Computed values

Sc3Au2Zn (P4/mmm) by SevenNet-l3i5 (machine-learned potential) → heat of formation -0.67 eV per atom
α-AgSbS2 (C2/c), started as Cc by DFT-PBEsol → structural energy difference relative to the C2/c form 0.000 meV per atom
CH3N3O2Se (P-1) by DFT-r2SCAN (remark: doubtful) → electron effective mass 3.51 m₀
Ga4TeSe2S (P3m1) by rev-vdW-DF2 → heat of formation -0.51 eV per atom
Fe2Mn (Immm) by DFT-PBEsol (remark: not the ground state; doubtful) → density 8.924 g/cm3, ⟨d_NN⟩ 2.431 Å, a 2.431 Å, unit-cell parameter b 3.465 Å, length of lattice vector c 7.362 Å, avg. NN distance at the Mn site (12 neighbors) 2.444 Å
AgCu2BiSe4 (I-42m) by DFT-PBEsol → lowest ω_opt(Γ) (< 0 if imaginary) 45.41 cm-1
PdPtNi2Si4 (P1), P1 order with 67% unlike pairs by MACE-MPA-0 (machine-learned potential) → bulk modulus K 166 GPa
ordered Hf0.5Zr0.5C (P-6m2) by DFT-r2SCAN → average volume per atom 12.8 Å^3/atom
C4H21NO6 (P21/m) by r2SCAN+D4 → electron effective mass 0.86 m₀
TaCoGe (P-43m) by MACE-MPA-0 (machine-learned potential) → heat of formation -0.14 eV per atom
BaYb2NiO5 (Immm), +1.5% uniaxial strain along [001], other dimensions held by HLE17 (remark: 4f moments left out) → net magnetic moment μ 0.22 μB per atom
C28H22O2S4 (P21/c), under an applied pressure of 1.5 GPa by HSE06+D3(BJ) (remark: doubtful: the cell isn't fully relaxed) → average volume per atom 9.6 Å^3/atom [lab value: C28H22O2S4 (P21/c) at ambient pressure: volume 10.96 Å³/atom (173 K, diffraction)]
TiWS3Se (R3m) by r2SCAN+D3(BJ) → a 3.279 Å, length of lattice vector c 36.81 Å, density 5.914 g/cm3, ⟨d_NN⟩ 2.436 Å
Mo3VSe3Te5 (P3m1) by MS1 → calculated band gap 0.00 eV
Hg3SeTe2 (I-4m2), under an applied pressure of 6 GPa by DFT-PBEsol (remark: without LO-TO splitting) → highest-frequency Γ mode without LO–TO splitting 183 cm-1
Ti2MnFe (P4/mmm), P4/mmm order with 67% unlike pairs by DFT-PBEsol → average volume per atom 12.5 Å^3/atom
V5Pd2 (I4/mmm), in the unit cell of Ta5Pd2 by DFT-r2SCAN → density of states N(E) averaged over approximately E_F ± 0.2 eV 1.211 states/eV per atom
TiNi4Au (F-43m) by OFR2 → heat of formation -0.33 eV per atom
Ca8Te3SeCl8 (C2/m) by HSE12s → calculated band gap 2.44 eV
tetragonal triuranium silicide, biaxial ε_∥ = +3.6%, (100) plane by DFT-r2SCAN → calculated band gap 0.00 eV [lab value: unstrained U3Si (I4/mcm): band gap 0 eV (metallic, no gap)]
LaSb (P4/mmm) by DFT-PBEsol → lowest ω_opt(Γ) (< 0 if imaginary) 88.78 cm-1
MgPd4Pt4 (I4/mmm), in the unit cell of MgPd4Au4 by DFT-r2SCAN → density of states N(E) averaged over approximately E_F ± 0.2 eV 1.212 states/eV per atom
CdGa2HfO6 (P-6m2) by DFT-PBEsol → reflectivity at 589 nm 14.32 %, refractive index at 589 nm 2.167, imaginary part of the refractive index at 589 nm 0.297, refractive index at 193 nm 2.295, imaginary part of the refractive index at 193 nm 1.000
gray arsenic, +2% axial strain along [1-100] at fixed cross-section by DFT (LDA) → lowest ω_opt(Γ) (< 0 if imaginary) 151.2 cm-1